Simulation summary

formula; symmetry; case; method; remark; result; lab value
Co2La2O3S2; I4/mmm, tetragonal; -; r2SCAN+rVV10; not the ground state; cell volume per atom 15.6 A^3/atom; -
K3CsCl4; Cmmm, orthorhombic; -; HSE; without LO-TO splitting; highest-frequency Γ mode without LO–TO splitting 155 cm^-1; -
Pd2YAs2; P-3m1, trigonal; -; HSE; -; "density of states N(E) averaged over approximately E_F ± 0.2 eV 0.535 states/eV per atom; modulus of rigidity (Hill average) 37.27 GPa; isotropic Young's modulus in the Voigt–Reuss–Hill (VRH) scheme 100.2 GPa; elastic stiffness constant C11 160.5 GPa; elastic stiffness constant C12 82.86 GPa; elastic stiffness constant C13 81.16 GPa"; -
MgGeAsP; I212121, orthorhombic; -; r²SCAN; -; avg. distance from As to its 4 NNs 2.512 Å; -
SnIn2STe2; P3m1, trigonal; in the In2GeSTe2 lattice; HSE; without LO-TO splitting; highest-frequency Γ mode without LO–TO splitting 191 cm^-1; -
ZnBeO2; I-42d, tetragonal; -; GGA-PBEsol; -; cell volume per atom 9.0 A^3/atom; -
KZn4P3; R-3m; -; GGA-PBEsol; -; "unit-cell parameter a 3.987 Å; lattice parameter c 33.66 Å; density 4.230 g cm⁻³; nearest-neighbor distance averaged over all atoms 2.474 Å"; a = 4.045, c = 34.184 Å (200 K, diffraction)
ScY3C2Se2; P3m1, trigonal; -; PET-OMat-S (machine-learned potential); -; softest optical mode frequency at q = 0 (negative if unstable) 66.69 cm^-1; -
Cr3VSe3S3; P1, triclinic; -; r²SCAN; not the ground state; calculated energy gap 0.38 eV; -
TaCo2Al; Fm-3m; -2.25% biaxial strain in the (001) plane, other dimensions held; GGA-PBEsol; -; net magnetization 0.46 μ_B/atom; unstrained TaCo2Al (L2_1, Fm-3m): saturation moment per atom 0.375 μB
Au2InAlS2Se2; P1; -; HSE; without LO-TO splitting; highest-frequency Γ mode without LO–TO splitting 415 cm^-1; -
La3Ag2LiO6; C2/m, monoclinic; -; GGA-PBEsol; -; θ_D^el 264.5 K; -
SiGe; P63mc, hexagonal; -; r²SCAN; -; softest optical mode frequency at q = 0 (negative if unstable) 53.95 cm^-1; -
ZnNiLa2; Amm2, orthorhombic; (001)-plane biaxial strain: +3%; PET-OMat-S (machine-learned potential); -; cell volume per atom 26.0 A^3/atom; -
Ti3MoSi2; P4/mmm; -; mBEEF; -; cell volume per atom 14.9 A^3/atom; -
ZnVTi2; P4/mmm, tetragonal; -; r²SCAN; -; formation energy -0.10 eV/atom; -
AuFeI4; I-4; -; AM05; "not the ground state; without LO-TO splitting"; highest-frequency Γ mode without LO–TO splitting 238 cm^-1; -
RhIrMnHf; F-43m, cubic; -; PBEsol+DMFT; -; "largest screened d-shell local moment in the paramagnetic phase 4.016 μ_B; largest unscreened (instantaneous) d-shell local moment 4.109 μ_B"; -
Al2PAs; R3m, rhombohedral; -; DFT-LDA; -; m_e* 0.32 m₀; -
Ni5In; P-62m; -; GGA-PBEsol; -; "elastic stiffness constant C13 130.6 GPa; elastic stiffness constant C33 330.9 GPa; elastic stiffness constant C44 63.17 GPa; maximum site-projected spin moment 0.366 μ_B; Poisson's ratio (Voigt–Reuss–Hill average) 0.344; v_L (polycrystal) 5.310 km/s"; -
In3AlSb3As; Pmm2; -; r²SCAN; without LO-TO splitting; highest-frequency Γ mode without LO–TO splitting 313 cm^-1; -
SnMnNa2Cl6; R3, rhombohedral; -; DFT-LDA; -; m_e* 1.56 m₀; -
BeMg2O3; Cc, monoclinic; -; r2SCAN+D3(BJ)-ATM; -; cell volume per atom 9.9 A^3/atom; -
HfWS4; P-6m2, hexagonal; -; DFT-LDA; without LO-TO splitting; highest-frequency Γ mode without LO–TO splitting 416 cm^-1; -
BaTiF6; Cmme; -; DFT-LDA; doubtful; directionally averaged hole effective mass (harmonic mean) 3.251 m₀; -
Na2KBP2; I4/mmm, tetragonal; -; PET-OMat-S (machine-learned potential); -; cell volume per atom 26.3 A^3/atom; -
AlWO4; P21/c, monoclinic; -; HSEsol; doubtful: a missing or small moment may come from starting with too little spin, or none; calculated energy gap 0.00 eV; -
ZnCd3Mg2Te6; P-4m2, tetragonal; -; r²SCAN; -; "softest optical mode frequency at q = 0 (negative if unstable) 27.55 cm^-1; κ_l,avg (300 K) 5.058 W/m-K; phonon thermal conductivity perpendicular to the c-axis at 300 K 5.564 W/m-K; lattice thermal conductivity in the c direction at 300 K 4.046 W/m-K; lattice thermal conductivity (κ_xx + κ_yy + κ_zz)/3 at 300 K with one isotope per element 5.168 W/m-K"; -
Pt2Rb4S2TeSe; Cm, monoclinic; -; GGA-PBEsol; -; formation energy -0.87 eV/atom; -
Hf2AsTe2; C2/m, monoclinic; -; HISS; -; density of states N(E) averaged over approximately E_F ± 0.4 eV 0.240 states/eV per atom; -
Sn2CdPbTe4; P2/m, monoclinic; under uniaxial strain of -1.6% in the [001] direction; r²SCAN; -; cell volume per atom 31.7 A^3/atom; -
ScRuGe; P-62m; -; WC; -; calculated energy gap 0.00 eV; -